{"formula": "zinc selenide", "case": "-1% (001) biaxial strain", "xc": "Stillinger-Weber (force field)", "volume [Å³/atom]": 23, "observed": "unstrained ZnSe (F-43m): volume 22.76 Å³/atom (diffraction)"}
{"formula": "W2Se3Te", "sg": "Pmn21", "xc": "PBE+D3(BJ)", "remark": "doubtful", "hole eff. mass (directional harmonic avg.) [m_e]": 0.940}
{"formula": "orthorhombic O6PbRu2Sr", "sg": "Amm2", "xc": "SCAN", "DOS within ~0.2 eV of E_F [states/eV per atom]": 0.507}
{"formula": "marcasite-type ruthenium diantimonide", "xc": "GGA-PBE", "volume [Å³/atom]": 22, "observed": "volume 21.05 Å³/atom (diffraction)"}
{"formula": "orthorhombic MgO5TiZr", "sg": "Amm2", "case": "sheared by +3% between the [100] and [010] axes", "xc": "CHGNet 0.3.0 (machine-learned potential)", "strain energy E_s [meV/atom]": 1.987, "shear stress τ [GPa]": 1.649}
{"formula": "rhombohedral InNiO6Sr3", "sg": "R-3c", "xc": "r²SCAN", "net magnetic moment μ [μ_B/atom]": 0.1}
{"formula": "cubic zirconium monoarsenide", "sg": "Fm-3m", "xc": "GGA-PBEsol", "volume [Å³/atom]": 20, "observed": "ZrAs (P63/mmc): volume 20.16 Å³/atom (diffraction)"}
{"formula": "BiSbO4", "sg": "P-4m2", "xc": "MACE-MPA-0 (machine-learned potential)", "volume [Å³/atom]": 13, "observed": "BiSbO4 (C2/c): volume 12.86 Å³/atom (293 K, diffraction)"}
{"formula": "rock-salt MgS", "sg": "Fm-3m", "xc": "PBE+D3(BJ)", "volume [Å³/atom]": 17, "observed": "volume 17.61 Å³/atom (diffraction)"}
{"formula": "InGaO3", "sg": "R32", "case": "-1.5% biaxial strain in the (0001) plane", "xc": "PET-OMat-S (machine-learned potential)", "strain energy E_s [meV/atom]": 5.637, "direction-averaged in-plane stress σ_ip (positive for tension) [GPa]": -5.261}
{"formula": "monoclinic Cu4Ni", "sg": "C2/m", "case": "-1% (100) biaxial strain", "xc": "LDA", "DOS within ~0.2 eV of E_F [states/eV per atom]": 0.425, "strain energy E_s [meV/atom]": 2.187, "direction-averaged in-plane stress σ_ip (positive for tension) [GPa]": -3.154}
{"formula": "rhombohedral ordered Mg0.5Zn0.5Se", "sg": "R3m", "xc": "MACE-MPA-0+D3(BJ) (machine-learned potential)", "bulk elastic modulus [GPa]": 56}